crystal; space group; theory; result; observed
Ni2MnIn; Fm-3m; LDA (VWN); computed electronic band gap 0.00 eV; -
MnPd; No. 12; GGA-PBEsol; average volume per atom 14.0 Å³/atom; MnPd (P4/mmm): volume 14.84 Å³/atom (diffraction)
Co2HfSi2; I4/mmm; MS2; computed electronic band gap 0.00 eV; -
SnGe4SiN8; No. 160; GGA-PBEsol; "frequency of the lowest Γ-point optical mode (negative values denote imaginary frequencies) 149.0 cm⁻¹; average high-frequency dielectric constant 6.931; long-wavelength refractive index n_∞ averaged over polarisation directions 2.633"; -